Calculated properties

crystal & symmetry & system & theory & remark & result & measured \\
\hline
Zr$_2$GeSiO$_8$ & I-4, No. 82 & - & DFT (PBE) & - & calculated band-gap energy 4.07 eV & - \\
AgIn$_2$ & P6/mmm, No. 191 & - & DFT (PBE) & - & average band velocity magnitude at E$_F$ 11.29 10⁵ m/s & - \\
matlockite-type SrFI & - & - & rev-vdW-DF2 & doubtful & directional harmonic mean hole mass ⟨1/m$_h$*⟩⁻¹ 0.895 m_e & - \\
YScGaN$_3$ & P3m1, No. 156 & on the lattice of YScInN3 & B3LYP & - & calculated minimum direct band gap 3.379 eV & - \\
InAlO$_3$ & P6$_3$/mmc, No. 194 & +1% biaxial strain in the (0001) plane & DFT (PBEsol) & - & calculated minimum direct band gap 2.525 eV & - \\
C$_5$Si$_7$ & P3m1, No. 156 & at 3 GPa & MEAM (force field) & - & atomic volume 11.5 Å^3/atom & - \\
TiWO$_5$ & Pm, No. 6 & - & r2SCAN meta-GGA & - & density ρ 5.688 g/cm^3; average distance from each atom to its closest neighbor 1.882 Å; lattice parameter a 3.803 Å; unit cell dimension b 3.762 Å; c-axis length 6.638 Å; cell angle beta (conventional cell) 106.6 degrees & - \\
Pb$_4$S$_2$TeSe & Pm, No. 6 & - & DFT (PBE) & doubtful: it includes the strain energy of another functional's geometry & E$_f$ -0.47 eV atom⁻¹ & - \\
KYZr$_2$O$_6$ & P4/mmm, No. 123 & on the lattice of KLaZr2O6 & HSE06@PBE & - & calculated band-gap energy 4.59 eV & - \\
HfZr2Ti3N6 & C2/m & -0.5% biaxial strain in the (001) plane & DFT (PBEsol) & - & atomic volume 10.5 Å^3/atom & - \\
InGaPSb & P3m1, No. 156 & +2.4% biaxial strain in the (0001) plane & r2SCAN meta-GGA & doubtful: the gap is so narrow that the bands may be crossed or inverted & calculated minimum direct band gap 0.123 eV & - \\
HfSiC2 & P3m1 & - & DFT (PBEsol) & doubtful & average electron effective mass 0.79 m_e & - \\
CaCoSi$_2$O$_6$ pyroxene & - & - & DFT (PBEsol) & - & max. atomic spin moment m$_s$ 2.604 μ_B & ordered moment = 3.3 μB (for Co, neutron powder diffraction) \\
SnGeSi$_2$N$_4$ & I-4, No. 82 & - & DFT-LDA & - & atomic volume 12.3 Å^3/atom & - \\
otavite (CdCO3) & R-3c & -3.6% biaxial strain in the (10-10) plane, other dimensions held & DFT (PBE) & - & calculated band-gap energy 3.00 eV & - \\
MnCo$_3$P$_4$O$_{16}$ & Pm, No. 6 & - & r2SCAN meta-GGA & - & max. atomic spin moment m$_s$ 3.720 μ_B & - \\